Computed values

HfZr5GaSb2 (Amm2) by r2SCAN+D3(BJ)-ATM => calculated band gap 0.00 eV
Ni5PdFe2 (I4/mmm) by PBEsol+DMFT => calculated band gap 0.00 eV
lanthanum iron carbide La₃FeC₃ (Cmcm), (110)-oriented surface, film thickness 13.4 Å by SOGGA => calculated band gap 0.00 eV
silver gold aluminum antimonide Ag₇AuAl₂Sb (Cm) by HSE12s => calculated band gap 0.00 eV
lanthanum disulphide (Immm) by GGA-PBEsol => calculated band gap 1.42 eV
TaMo₂CN₂(112̄0) surface (P6̄m2), film thickness 8.7 Å by HSE => calculated band gap 0.00 eV
Ir-Al compound Ir₅Al₆ (Immm) by r2SCAN+rVV10 => calculated band gap 0.00 eV
Zr₃NO (R3̄) by HISS => calculated band gap 0.00 eV
Ta-Mo compound Ta₅Mo (P3̄m1), (101̄0)-oriented surface, film thickness 4.0 Å by HSE => calculated band gap 0.00 eV
MgZrPtAg (F-43m), (110) surface, 9.3 Å film by HSE12s => calculated band gap 0.00 eV
BaSrCdHg3 (R3m) by rMS-RPBEl => calculated band gap 0.00 eV
V-Mo compound V₂Mo₅ (C2/m), (001)-oriented surface, film thickness 20.4 Å by HSE => calculated band gap 0.00 eV
Sr-Ag-Bi compound SrAgBi (Pnma) by GGA-PBEsol => calculated band gap 0.00 eV
orthorhombic palladium disulfide (Pbca), two-dimensional structure, 2-layer-thick film by r²SCAN => calculated band gap 0.84 eV [experiment: bulk PdS2 (Pbca): band gap = 0.7 eV]
strontium phosphide SrP₂ (P2₁/c), (001)-oriented surface, film thickness 5.9 Å by HSE => calculated band gap 0.89 eV [experiment: bulk SrP2 (P21/c): band gap = 1.3 eV (UV-vis spectroscopy)]
magnesium niobium antimonide Mg₂NbSb₃ (Cmcm) by r²SCAN => calculated band gap 0.00 eV